First-principles data

As2GaInO8 (P-1) | PBEsol | V/N 10.2 Å^3/atom
β-HgS (F-43m), -1% uniaxial strain along [001] | r2SCAN (remark: without LO-TO splitting) | maximum zone-center phonon frequency (no LO-TO splitting) 160 1/cm [expt.: HgS (F-43m): highest zone-centre phonon 177 cm⁻¹ (film, optical spectra)]
Cu2MgSrZn2 (P-3m1), on the lattice of SrMgAu2Zn2 | OFR2 | density of electronic states g(E) within roughly 0.2 eV on either side of the Fermi level 0.433 states/eV per atom
HfZrNi4 (F-43m) | WC | density of electronic states g(E) within roughly 0.2 eV on either side of the Fermi level 0.856 states/eV per atom
AsGa4NP2 (Cm), -1.2% biaxial strain in the (001) plane | r2SCAN | V/N 18.0 Å^3/atom
Fe2Ga3Ti3 (P-62m) | r2SCAN | ρ 6.785 g/cm3 | average nearest-neighbor distance 2.528 Å | unit-cell parameter a 6.638 Å | unit-cell edge length c 2.979 Å | mean Fe-site bond distance (CN = 9) 2.522 Å
CaLa2Li3 (P4/mmm) | HSE06 (remark: without LO-TO splitting) | maximum zone-center phonon frequency (no LO-TO splitting) 301 1/cm
AlGa2Y4 (R-3m), on the lattice of Ca4Ga2Al | r2SCAN+SOC | density of electronic states g(E) within roughly 0.2 eV on either side of the Fermi level 0.892 states/eV per atom
Li3Ta2NbO9 (Cmmm) | HSE06 | ρ 5.684 g/cm3 | average nearest-neighbor distance 2.014 Å | unit-cell parameter a 5.518 Å | lattice parameter b 16.75 Å | unit-cell edge length c 3.917 Å | mean Li-site bond distance (CN = 12) 2.749 Å
Mg6CdZnTe8 (P4/mmm) | PBEsol | min. optical phonon freq. at Γ (imag. as negative) -43.44 1/cm
RhNiHg2 (P4/mmm) | PBEsol | calculated bandgap 0.00 eV
Lu3S2 (R-3m) | rev-vdW-DF2 | V/N 21.7 Å^3/atom
Au3In (Pmmn), -1% uniaxial strain along [001] | r2SCAN (remark: doubtful: the k-mesh, or the interpolation on it, may be too coarse) | energy relative to the unstrained structure 0.601 meV/atom | uniaxial tensile stress (negative in compression) -0.764 GPa
AgCaZn2 (R-3m) | r2SCAN+SOC | formation enthalpy -0.19 eV/atom
CN2O2Y2 (P-3m1), +2.25% shear strain between [11-20] and [1-100] | PBEsol (remark: without LO-TO splitting) | maximum zone-center phonon frequency (no LO-TO splitting) 2114 1/cm
HgO6Si2Zn (R3) | r2SCAN (remark: without LO-TO splitting) | maximum zone-center phonon frequency (no LO-TO splitting) 814 1/cm